- TiCd (Pm-3m): DFT (PBE) (remark: doubtful: it includes the strain energy of another functional's geometry) enthalpy of formation 0.1 eV per atom
- Sb2SC (P63/mmc): DFT (PBEsol) enthalpy of formation 0.7 eV per atom
- BaSrF$_4$ (R$\bar{3}$m, rhombohedral): DFT (PBEsol) enthalpy of formation -3.9 eV per atom
- NbMo$_2$Al$_6$ (C222, orthorhombic): MACE-MPA-0 (machine-learned potential) enthalpy of formation -0.2 eV per atom
- SnGe$_9$ (Imm2, orthorhombic): DFT (PBE) enthalpy of formation 0.0 eV per atom
- B2 IrAl (Pm$\bar{3}$m, cubic): rSCAN enthalpy of formation -1.0 eV per atom [experiment: formation enthalpy -185.5 kJ/mol (powder, direct synthesis calorimetry)]
- α-Ga$_4$GeO$_8$ (C2/m, monoclinic): revPBE+D3 enthalpy of formation -1.8 eV per atom
- HfTa$_3$C$_4$ (Pm$\bar{3}$m, cubic): DFT (PBE) enthalpy of formation -0.8 eV per atom
- HfZrS3O (Immm), Imm2 order with 57% unlike pairs: MACE-MPA-0 (machine-learned potential) enthalpy of formation -1.8 eV per atom
- MgCu$_2$Te$_2$ (P$\bar{4}$m2, tetragonal): PET-OMAD-S (machine-learned potential) enthalpy of formation -0.2 eV per atom
- Mo6GaAl (Pm-3): DFT (PBEsol) enthalpy of formation -0.2 eV per atom
- Pt$_3$NbS$_4$Se$_4$ (P3m1, trigonal): r2SCAN meta-GGA (remark: doubtful: it includes the strain energy of another functional's geometry) enthalpy of formation -0.2 eV per atom
- CoMnP (P$\bar{6}$2m, hexagonal), started as Amm2: SevenNet-l3i5 (machine-learned potential) enthalpy of formation -0.6 eV per atom
- HfNbO4 (P-4m2): DFT (PBE) enthalpy of formation -2.9 eV per atom
- Be$_2$Pd$_3$ (Fmmm, orthorhombic): PET-OMAD-S (machine-learned potential) enthalpy of formation -0.6 eV per atom
- SiC (P$\bar{6}$m2, hexagonal): DFT (PBE) (remark: doubtful: it includes the strain energy of another functional's geometry) enthalpy of formation 1.0 eV per atom [experiment: SiC (cubic, beta, F-43m): formation enthalpy -65.3 kJ/mol, or -0.338 eV/atom (298.15 K)]